{"compound": "In4PAs2Sb", "space_group": "Pmm2", "method": "PET-MAD-S 1.6 (machine-learned potential)", "bulk modulus [GPa]": 54}
{"compound": "Sn4CdSeTe4", "space_group": "#160", "method": "r²SCAN+rVV10", "volume [Å³/atom]": 30}
{"compound": "LaAgTe2", "space_group": "P212121", "method": "PBEsol", "mean electron mass [m_e]": 0.56}
{"compound": "ordered Sc0.2Al0.8N", "space_group": "#119", "experimental value": "Sc0.2Al0.8N (wurtzite, P63mc): band gap = 5.4 eV (film, optical absorption)", "method": "r²SCANh", "calculated smallest direct gap [eV]": 3.807}
{"compound": "TiTa2Nb3", "space_group": "P4/mmm", "method": "r2SCAN", "remark": "without LO-TO splitting", "top optical phonon [cm-1]": 209}
{"compound": "Sb4O2S2TeSe", "space_group": "Cm", "system": "+2% uniaxial strain along [010], other dimensions held", "method": "r²SCAN+D3(BJ)", "mean distance to the nearest neighbour [Å]": 2.321, "shortest distance from S to its first shell of neighbours [Å]": 2.423, "longest distance from S to its first shell of neighbours [Å]": 2.432}
{"compound": "CsAgTe", "space_group": "#129", "method": "LDA", "volume [Å³/atom]": 32}
{"compound": "Sc3HfAl2C2", "space_group": "#156", "system": "on the lattice of Sc3HfSn2C2", "method": "HSE06", "calculated band gap [eV]": 0.0}
{"compound": "scheelite-type SrZnF4", "method": "PET-MAD-S 1.6+D3(BJ) (machine-learned potential)", "energy of formation [eV/atom]": -3.4}
{"compound": "magnesium gallium selenide", "space_group": "#111", "method": "HISS", "volume [Å³/atom]": 25}
{"compound": "Rb2SBr4", "space_group": "#139", "method": "r²SCAN+SOC", "energy of formation [eV/atom]": -1.2}
{"compound": "zinc blende gallium antimonide", "experimental value": "band gap = 0.7 eV (ZnS type, 298 K)", "method": "HSE06", "calculated band gap [eV]": 0.7}
{"compound": "wurtzite-kesterite Ag2ZnSiS4", "method": "MACE-MPA-0 (machine-learned potential)", "volume [Å³/atom]": 21}
{"compound": "GaInNAs", "space_group": "#31", "method": "r²SCAN+SOC", "volume [Å³/atom]": 19}
{"compound": "KTlTe2", "space_group": "#140", "method": "LDA", "volume [Å³/atom]": 32}
{"compound": "Cr3Ge", "space_group": "#223", "system": "-3% biaxial strain in the (111) plane", "method": "r2SCAN", "density of states within about 0.2 eV of the Fermi level [states/eV per atom]": 0.708, "energy relative to the unstrained cell [meV/atom]": 33.54, "mean in-plane stress, positive in tension [GPa]": -15.96}